Simulation summary

compound	space group	case	functional	remark	result	expt.
MoSi2	I4/mmm	C11b structure, in tension along [110], other stresses relaxed	r²SCAN	-	lowest phonon frequency (over a small supercell's wavevectors without the translations, negative if imaginary, at 10% tensile strain) 2.05 THz	-
amorphous indium gallium zinc oxide with an atomic ratio of In:Ga:Zn = 4:1:1	-	O atom (neighbours Ga at 1.83 Å (which has 5 O), Zn at 1.94 Å (5 O), Zn at 2.10 Å (5 O), In at 2.17 Å (6 O)), no defects, quench #2, broadening = 1 eV, energy calibrated to expt. ZnO peak	r2SCAN with half a core hole	such values missed their lab check; a learned potential made the glass	onset of the O K-edge absorption (where the cross-section reaches 0.25 Mb) 532.02 eV; centroid of the O K-edge absorption (over 528 to 548 eV) 539.45 eV; peak energy of the O K-edge absorption (1st of 4 peaks) 533.8 eV; peak energy of the O K-edge absorption (2nd of 4 peaks) 535.7 eV; peak energy of the O K-edge absorption (3rd of 4 peaks) 538.6 eV; peak energy of the O K-edge absorption (4th of 4 peaks) 542.0 eV	-
solid Ti(C14H18)(Me)2 (C14H18 has SMILES CC1=C(C)C2=C(C)C(C)=C(C)C2=C1C)	-	P21/c phase, molecular solid, 4 formula units in each primitive cell	rev-vdW-DF2	-	mean Ti-C bond length 2.283 Å; shortest intermolecular C-H contact 2.61 Å; shortest intermolecular H-H contact 2.28 Å; shortest intermolecular C-C contact 3.55 Å	-
hexagonal ruthenium (Ru)	P6₃/mmc, no. 194	adsorbed O* on the (0001) facet, dense-packed B step with triangular microfacets, non-reconstructed (011̄9) vicinal with an A-B-A-B step sequence and 10.5 Å mean step spacing, step-site O* bound to 2 Ru_edge, one every 8.1 Å of step	GGA-PBEsol	not checked against measurements	energy relative to its best terrace site -0.09 eV	-
the aqueous conversion of [RuF(OH)(H2O)4]²⁺ (octahedral, triplet) to [RuF(OH)(H2O)4]²⁺ (octahedral, singlet)	-	-	ωB97M-V/SMD//B3LYP-D4 with no outer waters	not checked against measurements	standard Gibbs energy change at 25 °C 29.7 kJ/mol	-
gas-phase dissociation GeMeF3⁻ → GeMeF2⁻ + F	-	-	ωB97M-V//ωB97X-D3(BJ)	not checked against measurements	dissociation energy at 0 K 3.40 eV	-
a-InGaZnO₄ obtained at a quenching rate of 270 K ps⁻¹	-	In atom (bonded to 5 O at 2.08 to 2.21 Å), defect-free, melt-quenched sample 1	r²SCAN	such values missed their lab check, which had only other elements; a learned potential made the glass	quadrupole coupling C_Q of ¹¹⁵In 184 MHz; field-gradient asymmetry η 0.54	-
reaction MoCl₂(NH₂)(g) → MoCl₂(g) + NH₂(g)	-	-	ωB97M-V//ωB97X-D3(BJ)	not checked against measurements	bond dissociation energy at 0 K 3.63 eV	-
InP	F-43m	in tension along [211], other stresses relaxed	r²SCAN	-	strain energy (at 15% tensile strain) 147.4 meV/atom; strain energy (at 17.5% tensile strain) 192.7 meV/atom; strain energy (at 20% tensile strain) 239.8 meV/atom; strain energy (at 21.2% tensile strain) 263.3 meV/atom; strain energy (at 22.5% tensile strain) 285.9 meV/atom	-
Ir(111) surface with a 1/4 ML (2×2) oxygen overlayer in fcc hollow sites	-	surface Ir atom (bonded to 9 Ir, and to O of the adsorbate; 1.2 Å below the adsorbate-free surface's top heavy atom; one of 2 alike) beside reacted EtCOOH (split into C3H5O (on Ir and O) and OH (on Ir)), adsorbate coverage of 0.98 per nm²	r2SCAN ΔSCF on r2SCAN+rVV10 geometries	its lab check passed, but had no case like this; other products may be lower	core-level Ir 4f7/2 binding energy (from the Fermi level, calibrated to one measured line) 60.75 eV; core-level Ir 4f7/2 binding-energy shift (relative to the substrate's own line) -0.06 eV; initial-state part of the Ir 4f7/2 shift (relative to the substrate's own line) -0.08 eV; final-state (screening) part of the Ir 4f7/2 shift (relative to the substrate's own line) 0.02 eV	-
loss of H⁺ and H₂O from [In(C₆H₅O₂)(H₂O)₅]²⁺ to give [In(C₆H₄O₂)(H₂O)₄]⁺ in aqueous solution	-	ligand, in any protonation state: catecholate	r2SCAN-D4/SMD//B3LYP-D4 with no outer waters and a literature proton hydration energy	the same calculation in ωB97M-V/SMD missed its lab check; the method's mean absolute error on like measurements is 4.0 log units	pKa at 25 °C -3.5	-
HBr/wz-ZnO(101̄0) adsorption system (3.0 molecules nm⁻², initially bare surface)	-	reaction HBr(g) → HBr(surface, split or whole), surface unit cell of 1.34 nm²	RPBE//r2SCAN+rVV10	not checked against measurements	mean reaction energy (from zero up to this coverage) -1.91 eV; mean reaction energy (from 1.5 per nm² up to this coverage) -1.90 eV	-
clean GaAs(001) with the β2(2×4) reconstruction	-	reaction In(CH3)3(g) → In(CH3)2* + CH3* (dissociative adsorption) at the two atoms of one dimer (bare As and bare As), first-layer dimer, supercell area 2.55 nm²	HSE06-D3(BJ)//r2SCAN+rVV10	not checked against measurements	adsorption energy before reaction (negative if bound) -0.86 eV; reaction energy (from the separated reactants to the product) -1.75 eV	-
an isolated pair of neutral Mo and I atoms	-	lowest electronic state found, relative to the separate atoms	scalar-relativistic Hartree-Fock	not checked against measurements	interaction energy (1.4 Å apart) 60.63 eV; interaction energy (1.5 Å apart) 41.38 eV; interaction energy (1.6 Å apart) 27.96 eV; interaction energy (1.8 Å apart) 12.17 eV; interaction energy (2 Å apart) 4.453 eV; interaction energy (2.2 Å apart) 0.718 eV	-
monoclinic HfO2	P21/c	interstitial Mo	HSE	a lower state may be missing; less sure for a partly filled d or f shell; a charge may not be stable; an unsure finite-size correction; the carriers may be the host's own; the host's gap may be too narrow; this method missed its lab check	transition level above valence band (+6/+5) 0.27 eV; transition level below conduction band (+6/+5) 5.42 eV	-
wurtzite GaN co-doped with Mg (25% of cation sites) and Sn (25% of cation sites)	-	fully relaxed Ga₂₄Mg₁₂Sn₁₂N₄₈ supercell, one special quasi-random structure	r2SCAN+rVV10	-	density 5.599 g/cm³; effective polar phonon frequency (perpendicular to c) 512 cm-1; effective polar phonon frequency (along c) 485 cm-1	-
amorphous indium gallium zinc oxide with an atomic ratio of In:Ga:Zn = 5:1:6	-	O atom (of a hydroxyl; neighbours Zn at 2.02 Å (which has 4 O), In at 2.13 Å (5 O), In at 2.52 Å (6 O); H at 1.014 Å; 1.01 Å from the defect) at interstitial H (charge +1; as a hydroxyl; nearest metals Zn at 2.5 Å, In at 2.5 Å, Ga at 2.6 Å, Zn at 2.7 Å and Zn at 3.0 Å)	HSE06 ΔSCF on r2SCAN geometries	a learned potential made the glass; includes a lasting rearrangement of the glass; without the cell's charged background, about 0.2 eV higher per unit of positive charge	core-level O 1s binding-energy shift (relative to its element's mean in the defect-free film) 1.19 eV	-
gaseous Cu(NMe2)	-	name: (dimethylamido)copper	binary-encounter-Bethe (BEB) theory on Hartree-Fock orbitals with an ωB97M-V threshold	not checked against measurements; Hartree-Fock's electronic state may differ from DFT's	total electron-impact ionization cross section at 8 eV 0.232 Å²; total electron-impact ionization cross section at 10 eV 0.704 Å²; total electron-impact ionization cross section at 12 eV 1.25 Å²; total electron-impact ionization cross section at 15 eV 2.22 Å²; total electron-impact ionization cross section at 20 eV 4.30 Å²; total electron-impact ionization cross section at 30 eV 7.38 Å²	-
interstitial Zn solute atom in hydrogen-containing amorphous silicon nitride (SiN:H, 20% H)	-	in the +2 charge state, mean over the most stable site of each cell	r²SCAN	this method missed its lab check; the glass is a bond-switching model; the guest binds to a flaw of the glass in some cells	distance from Zn to its nearest atom 1.90 Å	-
amorphous indium gallium zinc oxide with an atomic ratio of In:Ga:Zn = 3:2:1	-	O atom (bonded to 3 In and 1 Ga; 3.69 Å from the defect) at interstitial H (charge -1; as H on metal; nearest metals In at 1.9 Å, In at 1.9 Å, Zn at 2.7 Å, In at 3.2 Å and In at 3.3 Å)	r²SCAN	not checked against measurements; a learned potential made the glass; usually not the lowest form at this charge; without the cell's charged background, about 0.2 eV higher per unit of positive charge; with the core hole its sign may differ	initial-state O 1s binding-energy shift (relative to its element's mean in the defect-free film) 0.21 eV; initial-state O 1s binding-energy shift (relative to the same atom without the defect) -0.09 eV	-
polar orthorhombic (Pca21) Hf₀.₅Zr₀.₅O₂ with Y on 6.25% of the cation sites and compensating vacancies on 1.56% of the O sites	-	(001) film, -2% biaxial strain, one Hf₁₅Zr₁₅Y₂O₆₃ SQS, lowest-barrier unconstrained switching path found, 32 f.u.	r2SCAN+rVV10	-	volume per cation site (at the transition state) 33.09 Å³; calculated band gap (at the transition state) 4.0 eV	-
β-Si3N4	P63/m	Cr on Si's site, in its lowest form at each charge	DD-r2SCAN	the supercell may bias an open shell's anisotropy; not checked against measurements	lowest principal value of the elastic dipole (positive if it expands the crystal) (charge -1, Fermi level at the valence band top) 7.5 eV; middle principal value of the elastic dipole (positive if it expands the crystal) (charge -1, Fermi level at the valence band top) 11.3 eV; highest principal value of the elastic dipole (positive if it expands the crystal) (charge -1, Fermi level at the valence band top) 20.5 eV	-
amorphous Si₂N₂O surface terminated with 1.7 NH₂, 3.4 OH and 3.4 NH groups per nm²	-	reaction N-H* + GeCl4 → N-GeCl3* + HCl, cell footprint 1.18 nm², gas pressure set to 10 Pa	transition-state theory on HSE06-D3(BJ)//r2SCAN+rVV10	r2SCAN+rVV10 missed its lab check on sticking probabilities; includes a surface proton's move; its edge-sharing tetrahedra may be unusually reactive; one patch of a glass that a learned potential made; the slab has a lower form	log10 of the net rate per site in s⁻¹, ignoring competing reactions (150 °C) -0.2; log10 of the net rate per site in s⁻¹, ignoring competing reactions (250 °C) -0.3; log10 of the net rate per site in s⁻¹, ignoring competing reactions (350 °C) -0.4; log10 of the net rate per site in s⁻¹, ignoring competing reactions (450 °C) -0.5	-
polar orthorhombic (Pca21) Hf0.5Zr0.5O2 with Sc on 6.25% of the cation sites and compensating vacancies on 1.56% of the O sites	-	(111) film at -1% biaxial strain, one quasi-random Hf15Zr15Sc2O63 cell, uniform polarization reversal with the polar and spacer layers swapping roles	r2SCAN+rVV10	-	volume per cation site (at the transition state) 33.19 Å³; calculated band gap (at the transition state) 4.3 eV	-
amorphous SiO₂ with 4.1 OH/nm²	-	reaction C2H5O* + H2O → EtOH + OH* at a full inhibitor layer of ethanol (bound by EtOH + OH* → C2H5O* + H2O; 3.4 per nm²), 1.45 nm² surface unit cell	optB88-vdW//r2SCAN+rVV10	r2SCAN+rVV10 missed its lab check on layers' densities and losses; a lower path may exist; one patch of a glass that a learned potential made; the slab has a lower form	activation barrier (from the adsorbed state) 1.55 eV; transition-state energy (relative to the separated reactants) 0.94 eV	-
cubic tungsten (W)	Im3̄m, no. 229	uniaxial strain ⊥ (110), zero transverse strain	r²SCAN	past the first instability in r2SCAN	strain energy (at 24% tensile strain) 899.7 meV/atom; strain energy (at 27% tensile strain) 1065.9 meV/atom; strain energy (at 30% tensile strain) 1232.8 meV/atom; strain energy (at 33% tensile strain) 1397.8 meV/atom	-
Si(001)-(2×1):Cl with rebonded SB steps	-	reaction H2(g) + Cl* → H* + HCl(g) (exchange with a surface group; the two bonds swap partners) at a surface Si atom that is rebonded to a step, surface cell area 4.73 nm²	RPBE//r2SCAN+rVV10	not checked against measurements; includes a rearrangement after desorption	overall barrier (largest rise from any state to a later one, desorption included) 2.28 eV	-
gas-phase dissociative electron attachment e⁻ + C6H5Cl → Ph + Cl⁻	-	parent molecule: chlorobenzene	B2GP-PLYP-D3(BJ)//ωB97X-D3(BJ)	not checked against measurements	thermochemical threshold energy at 0 K 0.62 eV	-
wurtzite gallium nitride	-	chromium-on-gallium substitution, charge +1, spin 1, about C3v symmetry, nucleus: N with 1 Cr at 1.88 Å and 3 Ga at 1.99 Å, 1.88 Å from the atom with the most spin, mean of 4 alike	HSE	-	principal ¹⁴N hyperfine value (smallest in size) -3.50 MHz; principal ¹⁴N hyperfine value (middle in size) -3.71 MHz; principal ¹⁴N hyperfine value (largest in size) -6.83 MHz; core-polarization part of the isotropic ¹⁴N hyperfine coupling 1.09 MHz	-
amorphous hydrogenated silicon with 10 at.% hydrogen content (simulated as H₁₂Si₁₀₈)	-	one H2O molecule, at one cell's bottleneck, in a ring of 10 Si atoms, centred 1.96 Å from the nearest atom of the undisturbed glass, closest contact O to Si 1.94 Å, at the transition state	r2SCAN+rVV10	a learned potential made the glass; bonds of the glass change; for the intact gas, which may also react with the glass; the gas is partly an ion, which semilocal DFT favours; a lower path may be missing	harmonic wavenumber of the guest with the glass held still (highest mode) 2960 cm-1; harmonic wavenumber of the guest with the glass held still (2nd highest mode) 2560 cm-1; harmonic wavenumber of the guest with the glass held still (3rd highest mode) 1390 cm-1; harmonic wavenumber of the guest with the glass held still (4th highest mode) 730 cm-1; harmonic wavenumber of the guest with the glass held still (5th highest mode) 650 cm-1; harmonic wavenumber of the guest with the glass held still (6th highest mode) 400 cm-1	-
fragmentation of gaseous BH(NH₂)₂ into BH(NH₂) and NH₂⁻ upon electron capture	-	-	r2SCAN-D4//ωB97X-D3(BJ)	not checked against measurements	thermochemical threshold energy at 0 K 4.68 eV	-
Pt2Si	I4/mmm	(101) surface, outer planes as cut: Pt/Pt/Si/Pt at depths of 0.0/1.7/2.5/3.3 Å, axes: 4.0 × 4.0 × 6.0 Å	RPBE//rev-vdW-DF2	not checked against measurements	work function 4.3 eV	Pt2Si (I4/mmm): work function 5.17 eV (photoemission in ultrahigh vacuum)